{"formula": "(1 1 0)-oriented Sn3Sb2As surface", "sg": "I4/mmm", "case": "12.0 Å slab", "xc": "HSE06", "remark": "doubtful: it includes the strain energy of another functional's geometry", "surface energy σ [J m⁻²]": 0.24}
{"formula": "Hf3TiO8", "sg": "Pm", "case": "Nb substituting for Hf (site 3 of 3), 1 in 12", "xc": "HSE06", "calculated largest spacing between adjacent energy levels near the Fermi level [eV]": 2.180, "calculated highest occupied to lowest unoccupied eigenvalue gap [eV]": 1.784, "total spin moment ms of the cell [μ_B]": 1, "largest local magnetic moment (spin contribution) [μ_B]": 0.688}
{"formula": "Al4Fe3Mn2", "sg": "P-3m1", "xc": "PBEsol", "remark": "without LO-TO splitting", "ω_max(Γ) [cm^-1]": 392}
{"formula": "YRu2Zn2C", "sg": "P4/mmm", "case": "Cl substituting for C, 1 in 4", "xc": "PBEsol", "ΔE_sub [eV]": 0.65}
{"formula": "GaSc4YN6", "sg": "P2/m", "xc": "r2SCAN", "calculated largest spacing between adjacent energy levels near the Fermi level [eV]": 0.715, "calculated highest occupied to lowest unoccupied eigenvalue gap [eV]": 0.715}
{"formula": "(1 0 0)-oriented Sc4YN5 surface", "sg": "I4/m", "case": "10.8 Å slab", "xc": "r2SCAN", "E_vac − E_VBM [eV]": 3.63}
{"formula": "Mo2Ti2S7Te", "sg": "P3m1", "case": "neutral S vacancy (site 4 of 7), 36-atom supercell, elemental reference states", "xc": "rVV10", "formation enthalpy [eV]": 3.25}
{"formula": "ZnSr2O2I2", "case": "S atom occupying an O lattice site in a sheet, substitution level 1/8", "xc": "HSE06", "calculated largest spacing between adjacent energy levels near the Fermi level [eV]": 2.849, "calculated highest occupied to lowest unoccupied eigenvalue gap [eV]": 2.849}
{"formula": "Bi2Sb4Se3Te6", "sg": "P3m1", "xc": "r2SCAN+D3(BJ)", "lattice parameter a [Å]": 4.236, "c-axis lattice parameter [Å]": 30.27}
{"formula": "MgAg2SiS4", "sg": "I-42m", "case": "(100) surface, 13.7 Å film", "xc": "HSE06", "mean NN distance [Å]": 2.240, "geometric slab thickness excluding atomic radii [Å]": 14.04, "shortest interatomic distance [Å]": 2.072}
{"formula": "YZrAs", "sg": "I4/mmm", "case": "neutral As-on-Y antisite, 30-atom cell, from the pure elements", "xc": "PBEsol", "formation enthalpy [eV]": 2.79}
{"formula": "Sn2AlNaO6", "sg": "R3", "xc": "TASK", "calculated band gap Eg [eV]": 3.45}
{"formula": "CaIrO3-type NiNaF3", "case": "neutral F vacancy (site 1 of 2), cell size N_atoms = 30", "xc": "PBEsol", "remark": "not the ground state; doubtful: two programs disagree under PBEsol", "calculated highest occupied to lowest unoccupied eigenvalue gap [eV]": 0.125}
{"formula": "Li5CuO4", "sg": "C2/m", "xc": "mBJ", "remark": "doubtful", "harmonic average of the effective mass of holes over crystal directions [m_0]": 3.958}
{"formula": "MoWSSe3", "sg": "P2/m", "case": "sheet, 2-layer slab", "xc": "optB86b-vdW", "electron affinity χ [eV]": 4.25}
{"formula": "ZrP2O6F2", "sg": "P-3", "case": "neutral F self-interstitial, cell size N_atoms = 33", "xc": "r2SCAN+D3(BJ)", "remark": "doubtful", "total spin moment ms of the cell [μ_B]": 0.995}
{"formula": "(11-20)-oriented BiMnCsCl6 surface", "sg": "P312", "case": "13.7 Å slab", "xc": "r2SCAN", "E_vac − E_VBM [eV]": 6.28}
{"formula": "TiSiC2", "sg": "P3m1", "xc": "LDA", "remark": "doubtful", "electron effective mass [m_0]": 0.28}
{"formula": "C38-type AlMnGe", "case": "Au atom occupying a Ge lattice site, substitution level 1/8", "xc": "r2SCAN", "remark": "doubtful", "ΔE_sub [eV]": 0.07}
{"formula": "Ga6YLa2", "sg": "R-3m", "xc": "SevenNet-0 (machine-learned potential)", "arithmetic mean of the Voigt and Reuss shear moduli [GPa]": 18.51, "isotropic Young's modulus in the Voigt–Reuss–Hill (VRH) scheme [GPa]": 50.97, "maximum phonon frequency at Γ (simulation cell) [cm^-1]": 231.3, "ΔE_mix vs. P6/mmm LaGa2 and P6/mmm YGa2 [meV per atom]": 5.863, "VRH Poisson's ratio": 0.377, "longitudinal sound velocity vl (polycrystalline) [km s⁻¹]": 3.868}
{"formula": "SrPt2InSb", "sg": "P21/m", "xc": "HISS+SOC", "calculated band gap Eg [eV]": 0.00}
{"formula": "Ti2Zr3Hf3N8", "sg": "Cm", "case": "neutral N self-interstitial, 48-atom supercell, elemental reference states", "xc": "r2SCAN+SOC", "remark": "doubtful: it includes the strain energy of another functional's geometry", "formation enthalpy [eV]": 2.81}
{"formula": "paratellurite (TeO2)", "xc": "MACE-MPA-0 (machine-learned potential)", "cell volume per atom [Å³ per atom]": 16.1, "measured": "volume = 14.66 Å³/atom (diffraction)"}
{"formula": "Pd5PtY2", "sg": "Pbam", "case": "neutral Pt-on-Y antisite defect, cell size N_atoms = 32", "xc": "PBEsol", "mean radial displacement of the defect's first coordination shell (positive outward) [Å]": -0.068, "largest displacement of a host atom [Å]": 0.085}